{"compound": "TiVSi4", "space_group": "F222", "method": "optB86b-vdW", "remark": "doubtful: it includes the strain energy of another functional's geometry", "ΔHf [eV/atom]": -0.50}
{"compound": "Hf3NbC4", "space_group": "R-3m", "system": "(11-20) surface, 6.5 Å film", "method": "PBE", "mean NN distance [angstrom]": 2.137, "film thickness measured between the outermost atomic centers [angstrom]": 4.724, "shortest interatomic distance [angstrom]": 2.063}
{"compound": "MgCuAl2", "space_group": "Cmcm", "system": "neutral Mg-on-Cu antisite, 32-atom cell, from the pure elements", "method": "PBEsol", "E_f [eV]": 1.91}
{"compound": "MoSeTe", "space_group": "R3m", "system": "2D sheet, 1 layer", "method": "r2SCAN+D3(BJ)", "mean NN distance [angstrom]": 2.598, "thickness between the outermost atoms [angstrom]": 3.455, "cell parameter a [angstrom]": 3.420}
{"compound": "AuGeSc", "space_group": "P6₃mc", "system": "neutral Sc-on-Ge antisite defect (Sc_Ge), 36-atom cell, from the pure elements", "method": "rev-vdW-DF2", "remark": "doubtful: it includes the strain energy of another functional's geometry", "E_f [eV]": 1.58}
{"compound": "CIn₂N₃Zr₂", "space_group": "P4/mmm", "method": "PBEsol", "electronic DOS in a window of about ±0.4 eV centered on the Fermi energy [states/eV per atom]": 0.175}
{"compound": "silver(I) nitrite (AgNO₂)", "space_group": "Imm2", "system": "2D sheet, 5 layers", "method": "HSE06@PBE", "electron affinity [eV]": 5.13}
{"compound": "CGe₄Si₃ (112̄0)", "space_group": "R3m", "system": "9.4 Å film", "method": "PBEsol", "electronic DOS in a window of about ±0.2 eV centered on the Fermi energy [states/eV per atom]": 0.252}
{"compound": "fcc aluminium (001)", "system": "22.1 Å film", "method": "r2SCAN", "work function [eV]": 4.35, "measured": "work function 4.41 eV (fcc, (001) face)"}
{"compound": "ordered In₀.₂₅Al₀.₇₅N", "space_group": "P3m1", "system": "Si atom occupying an Al lattice site (Si_Al) (site 1 of 3), 1 in 12", "method": "PBEsol", "cell parameter a [angstrom]": 3.186, "lattice constant c [angstrom]": 10.54, "average distance from the dopant site to its 4 nearest neighbors [angstrom]": 1.802, "ΔV/V (per-atom volumes) [%]": -0.524}
{"compound": "GST225 (Ge₂Sb₂Te₅)", "space_group": "Cm", "system": "(010) surface plane, 9.0 Å film", "method": "PET-OMat-S (machine-learned potential)", "surface energy per unit area [J/m2]": 0.14}
{"compound": "O3I", "space_group": "P-1", "system": "sheet, 1 layer", "method": "PBE+D3(BJ)", "remark": "doubtful", "ΔHf [eV/atom]": -0.24}
{"compound": "Mo2GaC MAX phase", "space_group": "P63/mmc", "system": "W substituting for Mo, 25% W", "method": "r2SCAN", "cell parameter a [angstrom]": 3.064, "lattice constant c [angstrom]": 13.07, "average distance from the dopant site to its 3 nearest neighbors [angstrom]": 2.117, "ΔV/V (per-atom volumes) [%]": 0.035}
{"compound": "ordered Sn₀.₀₆₂₅Ge₀.₉₃₇₅", "space_group": "P3m1", "system": "Al atom occupying a Ge lattice site (Al_Ge) (site 5 of 15), 1 in 45", "method": "PBE", "remark": "doubtful: it includes the strain energy of another functional's geometry", "substitution energy E_sub [eV]": 0.20}
{"compound": "pseudobrookite-type magnesium dititanate (001)", "system": "15.0 Å film", "method": "PBE", "remark": "doubtful: it includes the strain energy of another functional's geometry", "surface energy per unit area [J/m2]": 1.05}
{"compound": "SnSe", "system": "(110) film, about 11 Å thick, with Te for the outermost Se", "method": "LDA", "remark": "doubtful: the k-mesh, or the interpolation on it, may be too coarse", "work function [eV]": 4.57}
{"compound": "GaTi₂", "system": "(101̄0) slab, about 8 Å thick, with Sn for the outermost Ga", "method": "r2SCAN", "remark": "doubtful", "work function [eV]": 4.31}
{"compound": "pyrite-type germanium(IV) oxide", "system": "neutral O interstitial (Oᵢ), 24-atom cell, O-rich", "method": "SevenNet-0 (machine-learned potential)", "E_f [eV]": 2.65}
{"compound": "CrNbP₂W₂ (110)", "space_group": "P4mm", "system": "6.8 Å film", "method": "r2SCAN", "remark": "doubtful", "computed Eg [eV]": 0.00}
{"compound": "tungsten(IV) telluride (WTe₂)", "space_group": "R3m", "method": "LDA", "effective mass of electrons [m_e]": 0.42}
{"compound": "CaMg", "space_group": "Cmmm", "method": "MEAM (force field)", "volume per atom [Å3/atom]": 30.6}
{"compound": "CIn₂N (112̄0)", "space_group": "R3̄m", "system": "5.0 Å film", "method": "PBE", "mean NN distance [angstrom]": 2.302, "film thickness measured between the outermost atomic centers [angstrom]": 3.224, "shortest interatomic distance [angstrom]": 2.246}
{"compound": "Br₄CdFe", "system": "2D sheet", "method": "WC", "magnetic moment per atom [μB per atom]": 0.67}
{"compound": "alpha-elemental tin", "method": "SevenNet-0 (machine-learned potential)", "volume per atom [Å3/atom]": 36.6, "measured": "volume 34.19 Å³/atom (diffraction)"}